First-principles data

When SiC (P6̄m2) (-1% uniaxial strain along [1-100]) is calculated with r2SCAN+rVV10 (remark: without LO-TO splitting), the top zone-centre optical mode is 1039 1/cm. Experiment gives unstrained SiC (3-layer polytype, F-43m) a highest zone-centre phonon of 795 cm⁻¹ (Raman).
We ran PBEsol on Ge₂SiN₄ (Cc) (+1.2% shear strain between [100] and [010]) and found that its theoretical direct band gap is 2.483 eV.
We ran PBE+U on CaV₂P₄O₁₄ (P1̄) and found that its E_form is -2.85 eV atom⁻¹.
When the rubidium tin oxide Rb₂Sn₂O₅ (P4/mmm) is calculated with PBE, the atomic volume is 17.0 Å^3/atom.
When In₃Al₄P₅As₂ (Cm) is calculated with PET-MAD-S 1.6+D3(BJ) (machine-learned potential), the wavenumber of the lowest-lying optical phonon at the Brillouin zone centre (negative if imaginary) is 52.40 1/cm.
When ordered Mg₀.₅Zn₀.₅O (Pmn2₁) (+1% biaxial strain in the (001) plane) is calculated with rigid-ion Morse (force field), the atomic volume is 12.3 Å^3/atom.
When the barium strontium hafnium sulfide BaSrHf₂S₆ (P6̄m2) is calculated with MACE-MPA-0 (machine-learned potential) (remark: without LO-TO splitting), the top zone-centre optical mode is 373 1/cm.
We ran HSE06@PBE on BC₂N (P222₁) and found that its theoretical E_g is 3.36 eV. Measurements on BC2N (phase not stated) find a band gap of 2.0 eV.
When the tantalum vanadium sulfide Ta₃VS₁₀ (Pm) is calculated with PET-MAD-S 1.6 (machine-learned potential) (remark: doubtful: it relaxed to a cell whose proportions differ from the given one's by over 8%; without LO-TO splitting), the top zone-centre optical mode is 610 1/cm.
We ran vdW-DF-cx on intermetallic NaIn₃ (Pm3̄m) and found that its Hill shear modulus is 13.60 GPa, its E_VRH is 35.84 GPa, its C11 is 47.33 GPa, its C12 is 25.47 GPa, its C44 is 15.74 GPa and its Poisson's ratio ν_H in the Hill approximation is 0.318.
We ran PBE on the magnesium calcium oxide Mg₄CaO₅ (Immm) and found that its atomic volume is 10.8 Å^3/atom.
When the vanadium germanide VGe₃ (Pm3̄n) is calculated with MACE-MPA-0 (machine-learned potential), the atomic volume is 15.5 Å^3/atom.